Computed values

[HSE06] CuCrP2Se6 in No. 5: high-frequency dielectric constant = 8.70, optical refractive index = 2.95, Δn = 0.935, sub-gap reflectivity R = 0.244, clamped-ion polarisability = 38.1 Å³ per formula unit
[HSE06] CaCu3Ti4O12 in No. 204: high-frequency dielectric constant = 5.83, optical refractive index = 2.41, Δn = 0.000, sub-gap reflectivity R = 0.171, clamped-ion polarisability = 29.7 Å³ per formula unit [observed: electronic permittivity = 6.5 (perovskite-derived cubic, single crystal, infrared reflectivity fit); CaCu3Ti4O12 (Im-3): refractive index = 2.85 (film, at 532 nm)]
[r2SCAN] MgCdS2 in No. 33: high-frequency dielectric constant = 4.47, ε_ionic = 3.02, optical refractive index = 2.11, Δn = 0.022, sub-gap reflectivity R = 0.128, clamped-ion polarisability = 12.3 Å³ per formula unit
[r²SCAN+U and HSE06] MgV3O8 in No. 15: high-frequency dielectric constant = 4.01, ε_ionic = 6.69, optical refractive index = 2.00, Δn = 0.061, sub-gap reflectivity R = 0.111, clamped-ion polarisability = 17.8 Å³ per formula unit
[r2SCAN] Y2SiO4S in No. 57: high-frequency dielectric constant = 4.28, ε_ionic = 11.5, optical refractive index = 2.07, Δn = 0.039, sub-gap reflectivity R = 0.121, clamped-ion polarisability = 13.9 Å³ per formula unit
[r2SCAN] Al4As2O9 in No. 55: high-frequency dielectric constant = 3.36, ε_ionic = 5.26, optical refractive index = 1.83, Δn = 0.041, sub-gap reflectivity R = 0.087, clamped-ion polarisability = 17.8 Å³ per formula unit
[r²SCAN+U and HSE06] Ba6Mn5O15 in No. 155: high-frequency dielectric constant = 4.44, ε_ionic = 12.3, optical refractive index = 2.11, Δn = 0.278, sub-gap reflectivity R = 0.127, clamped-ion polarisability = 48.0 Å³ per formula unit
[r²SCAN and r²SCAN+rVV10] CaBiCuSe3 in No. 11: high-frequency dielectric constant = 9.47, ε_ionic = 21.8, optical refractive index = 3.08, Δn = 0.332, sub-gap reflectivity R = 0.260, clamped-ion polarisability = 26.0 Å³ per formula unit
[r2SCAN] CaTi2SnO6 in No. 38: high-frequency dielectric constant = 5.07, ε_ionic = 13.9, optical refractive index = 2.25, Δn = 0.076, sub-gap reflectivity R = 0.148, clamped-ion polarisability = 17.6 Å³ per formula unit
[r²SCAN+U+rVV10 and HSE06] Cs3Cr2Cl9 in No. 194: high-frequency dielectric constant = 2.97, ε_ionic = 2.16, optical refractive index = 1.72, Δn = 0.045, sub-gap reflectivity R = 0.071, clamped-ion polarisability = 37.2 Å³ per formula unit
[r²SCAN and HSE06] AgHfF6 in Fm-3m (remark: has imaginary modes): high-frequency dielectric constant = 2.16, optical refractive index = 1.47, Δn = 0.000, sub-gap reflectivity R = 0.036, clamped-ion polarisability = 9.87 Å³ per formula unit, maximum polar-mode LO frequency ωLO = 618 cm^-1
[r2SCAN] CaTiN2 in P4/nmm: high-frequency dielectric constant = 7.39, ε_ionic = 21.0, optical refractive index = 2.72, Δn = 0.132, sub-gap reflectivity R = 0.214, clamped-ion polarisability = 8.73 Å³ per formula unit
[r²SCAN+U and HSE06] CoPdF6 in R-3: high-frequency dielectric constant = 3.91, ε_ionic = 1.66, optical refractive index = 1.98, Δn = 0.100, sub-gap reflectivity R = 0.108, clamped-ion polarisability = 11.4 Å³ per formula unit
[r2SCAN] Ba2WO5 in Pnma: high-frequency dielectric constant = 4.22, optical refractive index = 2.05, Δn = 0.081, sub-gap reflectivity R = 0.119, clamped-ion polarisability = 15.2 Å³ per formula unit, maximum polar-mode LO frequency ωLO = 846 cm^-1
[r²SCAN and HSE06] Zn2(O2)(SeO4)2 in P21/c: high-frequency dielectric constant = 2.58, optical refractive index = 1.61, Δn = 0.025, sub-gap reflectivity R = 0.054, clamped-ion polarisability = 16.8 Å³ per formula unit, maximum polar-mode LO frequency ωLO = 990 cm^-1
[r2SCAN] Bi2OF4 in No. 15: high-frequency dielectric constant = 3.80, ε_ionic = 24.1, optical refractive index = 1.95, Δn = 0.065, sub-gap reflectivity R = 0.104, clamped-ion polarisability = 11.3 Å³ per formula unit
[r²SCAN and HSE06] K3GdF6 in No. 14: high-frequency dielectric constant = 1.92, optical refractive index = 1.38, Δn = 0.008, sub-gap reflectivity R = 0.026, clamped-ion polarisability = 10.5 Å³ per formula unit, maximum polar-mode LO frequency ωLO = 441 cm^-1
[HSE06] AgFeCr2O8 in No. 164: high-frequency dielectric constant = 4.53, optical refractive index = 2.13, Δn = 0.246, sub-gap reflectivity R = 0.130, clamped-ion polarisability = 21.2 Å³ per formula unit
[PBEsol+U] La7Mo7O30 in No. 148: high-frequency dielectric constant = 5.89, ε_ionic = 23.0, optical refractive index = 2.43, Δn = 0.192, sub-gap reflectivity R = 0.174, clamped-ion polarisability = 83.9 Å³ per formula unit
[r²SCAN+U and HSE06] CaMnTi(PO4)3 in Cc: high-frequency dielectric constant = 3.19, ε_ionic = 7.67, optical refractive index = 1.78, Δn = 0.035, sub-gap reflectivity R = 0.079, clamped-ion polarisability = 23.2 Å³ per formula unit
[r²SCAN and r²SCAN+rVV10] TeSe3O in No. 1: high-frequency dielectric constant = 8.71, ε_ionic = 10.9, optical refractive index = 2.95, Δn = 0.639, sub-gap reflectivity R = 0.244, clamped-ion polarisability = 22.0 Å³ per formula unit
[r2SCAN] Mg3Hf2ZrN6 in C2/m: high-frequency dielectric constant = 7.35, ε_ionic = 37.9, optical refractive index = 2.71, Δn = 0.396, sub-gap reflectivity R = 0.213, clamped-ion polarisability = 22.0 Å³ per formula unit
[HSE06] Ca4Bi6O13 in No. 38: high-frequency dielectric constant = 4.72, optical refractive index = 2.17, Δn = 0.196, sub-gap reflectivity R = 0.137, clamped-ion polarisability = 49.5 Å³ per formula unit
[HSE06] hexagonal ZnIn2S4 in No. 164: high-frequency dielectric constant = 5.68, optical refractive index = 2.38, Δn = 0.117, sub-gap reflectivity R = 0.167, clamped-ion polarisability = 23.5 Å³ per formula unit [observed: ZnIn2S4 (R3m): refractive index = 2.5 (single crystal, at 480 nm, interference fringes at 10 micrometre wavelength); ZnIn2S4 (phase not stated): electronic permittivity = 6 (in the basal plane, 300 K, uniaxial (non-spinel) modification, infrared)]
[HSE06] SbPO4 in No. 11: high-frequency dielectric constant = 3.40, optical refractive index = 1.84, Δn = 0.156, sub-gap reflectivity R = 0.088, clamped-ion polarisability = 8.56 Å³ per formula unit
[HSE06] AgAlGeO4 in I-4: high-frequency dielectric constant = 2.89, optical refractive index = 1.70, Δn = 0.002, sub-gap reflectivity R = 0.067, clamped-ion polarisability = 9.22 Å³ per formula unit
[HSE06] CaWF5 in No. 15: high-frequency dielectric constant = 2.22, optical refractive index = 1.49, Δn = 0.025, sub-gap reflectivity R = 0.039, clamped-ion polarisability = 7.70 Å³ per formula unit
[HSE06] YNiF5 in C2/c: high-frequency dielectric constant = 2.18, optical refractive index = 1.48, Δn = 0.022, sub-gap reflectivity R = 0.037, clamped-ion polarisability = 6.73 Å³ per formula unit
[r2SCAN] ZnGe(PO4)2 in No. 12: high-frequency dielectric constant = 3.05, ε_ionic = 9.44, optical refractive index = 1.75, Δn = 0.040, sub-gap reflectivity R = 0.074, clamped-ion polarisability = 12.5 Å³ per formula unit
[r²SCAN and r²SCAN+rVV10] Pb2CdO2Cl2 in C2/m: high-frequency dielectric constant = 4.51, ε_ionic = 10.6, optical refractive index = 2.12, Δn = 0.101, sub-gap reflectivity R = 0.129, clamped-ion polarisability = 19.3 Å³ per formula unit
[HSE06] alpha-CaAlF5 in No. 15: high-frequency dielectric constant = 1.91, optical refractive index = 1.38, Δn = 0.005, sub-gap reflectivity R = 0.026, clamped-ion polarisability = 5.08 Å³ per formula unit
[r2SCAN] LaY3(BO3)4 in R32 (remark: has imaginary modes): high-frequency dielectric constant = 3.18, optical refractive index = 1.78, Δn = 0.080, sub-gap reflectivity R = 0.079, clamped-ion polarisability = 25.5 Å³ per formula unit, maximum polar-mode LO frequency ωLO = 1392 cm^-1